Simulation summary

Cs12CaHg11Sb12Se36 (space group Cm) by hybrid DFT (HSE06) -> computed VBM–CBM gap 1.87 eV
Ca2BiO2(AsO4) (space group Cmc21), V_O× by DFT (r2SCAN) -> ΔM_tot per vacancy 0.00 μB
chalcopyrite silver thioaluminate (space group I-42d) by r2SCAN+rVV10 -> cell volume per atom 20.9 Å3/atom; vs experiment: volume 20.80 Å³/atom (diffraction)
Pb3Bi2Po2S4 (space group R-3m) by r2SCAN+rVV10 -> magnetic moment 0.00 μ_B/atom
MnAl3 (space group I4/mmm) by DFT (r2SCAN) -> cell volume per atom 14.3 Å3/atom
Hf2ZrAs(113) surface (space group Cmcm) by DFT (r2SCAN) -> WF 3.59 eV
HfO2 (hafnium(IV) oxide) (space group Pbcn) by a fit to the RPA's screening (on r2SCAN's bands) -> screening wavenumber 1.47 Å⁻¹
Ru5Rh7 (space group Cmmm) by RPBE -> *CO adsorption energy ΔE from RPBE -1.71 eV, *COOH adsorption energy ΔE from RPBE -1.15 eV
KZnSb (space group P63/mmc) by DFT (r2SCAN) -> calculated density 4.02 g/cc, formation energy ΔE_cp relative to the most competing phases -107 meV atom⁻¹, cohesion energy 2.15 eV per atom
Ca2BeAsP (space group C2/m) by r2SCAN+rVV10 -> calculated density 3.12 g/cc, formation energy ΔE_cp relative to the most competing phases 0 meV atom⁻¹, cohesion energy 4.13 eV per atom
SmInS3 (space group Pnma) by hybrid DFT (HSE06) (remark: 4f levels left out) -> computed direct gap E_g^dir 1.90 eV, computed band gap with SOC 1.66 eV
RhPtBe2 (space group Fm-3m) by DFT (r2SCAN) -> B_0 234 GPa
AgCdF6 (space group P-1) by r2SCAN+rVV10 -> B_0 38 GPa
Er3Mn2Co7(02-21) surface (space group R-3m) by DFT (r2SCAN) -> specific surface energy 1.91 J/m²
Cu8Al15VO32 (space group C2/m) by r2SCAN+U -> shear modulus of elasticity 92 GPa, E-modulus 239 GPa
Sr16SnGe7O32 (space group P1) by r2SCANh -> calculated density 5.02 g/cc, formation energy ΔE_cp relative to the most competing phases 21 meV atom⁻¹
Ca3Mn2O7 (space group Cmc21) by DFT (r2SCAN) -> magnetic moment 0.00 μ_B/atom
AuPO4 (gold(III) phosphate) (space group C2/c) by the study of doping limits (r2SCAN, against HSE06's band edges) -> n-type Fermi-level limit below E_C -0.55 eV, p-type Fermi-level pinning energy above the valence-band maximum 0.25 eV, min(n-type doping limit below CBM, p-type doping limit above VBM) -0.55 eV
Rh2SnAs (space group P21/c), compare: mixture by RPBE -> V_0 (RPBE) 17.61 Å3/atom, RPBE formation energy -0.488 eV per atom
Ba8Sr7Bi8In8VO48 (space group P1) by DFT (PBEsol) -> calculated density 7.16 g/cc, formation energy ΔE_cp relative to the most competing phases 64 meV atom⁻¹, N(E_F) 0.09 per eV per atom
PtIn6Ge2O9 (space group Fm-3m) by hybrid DFT (HSE06) -> computed VBM–CBM gap 2.62 eV
Bi(N3)3 (bismuth(III) azide) (space group P-1), against: Si by DD-RSH-CAM -> bandgap calculated with the DD-RSH-CAM functional 3.75 eV
YAgBi2(112) surface (space group P4/nmm) by DFT (r2SCAN) -> WF 4.26 eV
ThONH (space group P21/m) by hybrid DFT (HSE06) -> computed direct gap E_g^dir 4.55 eV, computed band gap with SOC 4.19 eV